First-principles data

Au4 Mg5 Ni1 (P4/mmm, #123)
functional: r2SCAN
mean atomic volume: 17 Å³/atom

Sc1 Se3 Y1 (Imm2, #44)
functional: r²SCAN+rVV10
mean atomic volume: 27 Å³/atom

O4 S1 Zn1 (I-4, #82)
functional: r2SCAN
mean atomic volume: 15 Å³/atom
expt.: O4 S1 Zn1 (Pnma): volume = 11.48 Å³/atom (diffraction)

Cr1 S3 Tl3 (P2_1/m, #11)
functional: r²SCAN+rVV10
mean atomic volume: 24 Å³/atom